Computed values

1. orthorhombic TiHfZr2O8 in Immm, no. 71: GGA-PBEsol energy of formation -3.42 eV per atom
2. L12 AlZr3: GGA-PBEsol energy of formation -0.32 eV per atom
3. MgCdZn3S5 in R3m: PET-OMat-S (machine-learned potential) energy of formation -0.88 eV per atom
4. trigonal VS2 in P-3m1, no. 164: PBE+D3(BJ) energy of formation -0.99 eV per atom
5. FeB-type TiSi in Pnma, no. 62: vdW-DF-cx (remark: doubtful: it includes the strain energy of another functional's geometry) energy of formation -0.81 eV per atom [observed: formation enthalpy -39.2 kcal/mol (298 K)]
6. trigonal Ge2Sc2Te5 in P-3m1, no. 164: GGA-PBE (remark: doubtful: it includes the strain energy of another functional's geometry) energy of formation -0.67 eV per atom
7. monoclinic MgLi4 in C2/m, no. 12: GGA-PBE (remark: doubtful: it includes the strain energy of another functional's geometry) energy of formation -0.02 eV per atom
8. tetragonal ordered Sc0.5Al0.5N in P4/mmm, no. 123: GGA-PBE energy of formation -1.39 eV per atom
9. rhombohedral InScGe2Sb2Te8 in R3m, no. 160: LDA (remark: doubtful: it includes the strain energy of another functional's geometry) energy of formation -0.30 eV per atom
10. rhombohedral GaSbTe3 in R3m, no. 160, nanosheet, 1 layer: PBE+D3(BJ) energy of formation -0.05 eV per atom
11. cubic TlMgLi2 in Fm-3m, no. 225: PET-MAD-S 1.6 (machine-learned potential) energy of formation -0.23 eV per atom
12. trigonal Zn5CdS5O in P3m1, no. 156: LDA energy of formation -0.90 eV per atom
13. cubic ordered YbSe0.75S0.25 in Pm-3m, no. 221: r2SCAN+rVV10 (remark: doubtful: it includes the strain energy of another functional's geometry) energy of formation -2.54 eV per atom
14. VCrBr6, sheet: MACE-MPA-0 (machine-learned potential) energy of formation -1.03 eV per atom
15. orthorhombic NiFe3P2 in Pmn2_1, no. 31: WC (remark: doubtful: it includes the strain energy of another functional's geometry) energy of formation -0.56 eV per atom
16. monoclinic Al2GaInO6 in Cm, no. 8: r²SCAN (remark: doubtful: it includes the strain energy of another functional's geometry) energy of formation -2.62 eV per atom
17. HfTaNb2N4 in P3m1: PET-MAD-S 1.6 (machine-learned potential) energy of formation -1.48 eV per atom
18. monoclinic Bi2Sb2PO4Cl in Cm, no. 8: MACE-MPA-0 (machine-learned potential) energy of formation -1.03 eV per atom
19. Cs2SnGeBr6 in P4/mmm: r²SCAN (remark: doubtful: it includes the strain energy of another functional's geometry) energy of formation -1.40 eV per atom
20. monoclinic Cu3InO2 in P2, no. 3: GGA-PBE energy of formation -0.44 eV per atom
21. Zr3HfS2Se4Te2, nanosheet: r²SCAN energy of formation -1.48 eV per atom
22. monoclinic NaOH: GGA-PBEsol energy of formation -1.37 eV per atom [observed: NaOH (Cmcm): formation enthalpy -425.8 kJ/mol (powder, 298.15 K, solution calorimetry in water)]
23. monoclinic Co4Ru3 in C2/m, no. 12: LDA energy of formation 0.15 eV per atom
24. cubic BaTiO3 in Pm-3m: MACE-MPA-0 (machine-learned potential) energy of formation -3.22 eV per atom [observed: BaTiO3 (P4mm): formation enthalpy -394.8 kcal/mol, or -3.424 eV/atom]